{"formula": "Y₄Te₃Se₄", "sg": "C2/m, No. 12", "xc": "r2SCAN meta-GGA", "V/N [Å³ per atom]": 30.1}
{"formula": "ordered Zr₀.₅Ti₀.₅Zn₅", "sg": "C2/m, No. 12", "xc": "r2SCAN meta-GGA", "V/N [Å³ per atom]": 15.1}
{"formula": "AgAlO₂", "sg": "I4̄2d, No. 122", "expt.": "AgAlO2 (P63/mmc): volume = 11.09 Å³/atom (diffraction)", "xc": "HISS", "V/N [Å³ per atom]": 12.6}
{"formula": "Cs2KOI", "sg": "P4/mmm", "xc": "DFT (PBEsol)", "V/N [Å³ per atom]": 36.2}
{"formula": "SrCr₂Sb₂", "sg": "P3̄m1, No. 164", "xc": "HSE06 hybrid DFT", "V/N [Å³ per atom]": 28.3}
{"formula": "Mg2SeS", "sg": "P-4m2", "case": "1 + 1 superlattice", "xc": "PET-OMat-S (machine-learned potential)", "V/N [Å³ per atom]": 25.0}
{"formula": "Mn3SnAs", "sg": "P-4m2", "xc": "HISS", "V/N [Å³ per atom]": 23.2}
{"formula": "InAl₂Sb₃", "sg": "I4̄m2, No. 119", "xc": "TPSS", "V/N [Å³ per atom]": 31.7}
{"formula": "Mg₂Y₂Cu₂As₃P", "sg": "Cm, No. 8", "xc": "MACE-MPA-0 (machine-learned potential)", "V/N [Å³ per atom]": 20.5}
{"formula": "rocksalt InAs", "sg": "Fm3̄m, No. 225", "expt.": "InAs (F-43m): volume = 27.79 Å³/atom (diffraction)", "xc": "HSE06 hybrid DFT", "V/N [Å³ per atom]": 22.9}
{"formula": "TiSe₂", "sg": "P4₂/mnm, No. 136", "expt.": "TiSe2 (P-3m1): volume = 21.60 Å³/atom (diffraction)", "xc": "CHGNet 0.3.0 (machine-learned potential)", "V/N [Å³ per atom]": 23.1}
{"formula": "CoNiAs", "sg": "P-62m", "xc": "AM05", "V/N [Å³ per atom]": 11.6}
{"formula": "Sb₄SSe₃Te₂", "sg": "R3m, No. 160", "xc": "rVV10", "V/N [Å³ per atom]": 29.5}
{"formula": "NbW2S4Te2", "sg": "Cm", "case": "at 1.5 GPa", "xc": "BEEF-vdW", "V/N [Å³ per atom]": 21.1}
{"formula": "TaVW2", "sg": "Imm2", "xc": "DFT (PBEsol)", "V/N [Å³ per atom]": 15.4}
{"formula": "ThSiSe", "sg": "I4/mmm, No. 139", "xc": "r2SCAN meta-GGA", "V/N [Å³ per atom]": 23.7}
{"formula": "α-SnS", "case": "at 2 GPa", "expt.": "SnS (Pnma) at ambient pressure: volume = 24.19 Å³/atom (diffraction)", "xc": "r2SCAN meta-GGA", "V/N [Å³ per atom]": 23.9}
{"formula": "Hf₃N₄", "sg": "C2/m, No. 12", "expt.": "Hf3N4 (I-43d): volume = 10.75 Å³/atom (diffraction)", "xc": "PET-MAD-S 1.6 (machine-learned potential)", "V/N [Å³ per atom]": 13.0}
{"formula": "PdPt₅Ag₂", "sg": "Immm, No. 71", "xc": "HISS", "V/N [Å³ per atom]": 15.4}
{"formula": "Ba₂Nb₂O₇", "sg": "C2/m, No. 12", "case": "at 12 GPa", "xc": "HSE06 hybrid DFT", "V/N [Å³ per atom]": 14.3}
{"formula": "wolframite-type ScNbO₄", "case": "-2% uniaxial strain along [001]", "xc": "MACE-MPA-0+D3(BJ) (machine-learned potential)", "V/N [Å³ per atom]": 11.7}
{"formula": "tetragonal PbO", "case": "+1.5% uniaxial strain along [001]", "expt.": "unstrained PbO (P4/nmm): volume = 19.64 Å³/atom (diffraction)", "xc": "rev-vdW-DF2", "V/N [Å³ per atom]": 20.7}
{"formula": "Zr₃NiIn₂", "sg": "P3̄m1, No. 164", "xc": "r2SCAN meta-GGA", "V/N [Å³ per atom]": 20.4}
{"formula": "CaSnN₂", "sg": "I4̄2d, No. 122", "xc": "vdW-DF-cx", "V/N [Å³ per atom]": 15.5}
{"formula": "CsCdBi", "sg": "P4/nmm, No. 129", "xc": "HSE06 hybrid DFT", "V/N [Å³ per atom]": 39.5}
{"formula": "GdNiO₃", "sg": "R3̄c, No. 167", "xc": "DFT (PBEsol)", "V/N [Å³ per atom]": 10.4}
{"formula": "Ba3CaS4", "sg": "Cmmm", "xc": "MS0", "V/N [Å³ per atom]": 30.8}
{"formula": "TaNi", "sg": "P4/nmm, No. 129", "xc": "HSE06 hybrid DFT", "V/N [Å³ per atom]": 14.2}
{"formula": "Cd2Be3S3Se2", "sg": "Imm2", "xc": "HSEsol", "V/N [Å³ per atom]": 18.9}
{"formula": "ZnCN₂", "sg": "I4̄2d, No. 122", "expt.": "volume = 13.16 Å³/atom (293 K, diffraction)", "xc": "vdW-DF2", "V/N [Å³ per atom]": 14.1}
{"formula": "ScInZr₄N₆", "sg": "C2/m, No. 12", "xc": "HSE06 hybrid DFT", "V/N [Å³ per atom]": 11.9}
{"formula": "Ta₄Au", "sg": "Fmmm, No. 69", "xc": "HSE06 hybrid DFT", "V/N [Å³ per atom]": 17.9}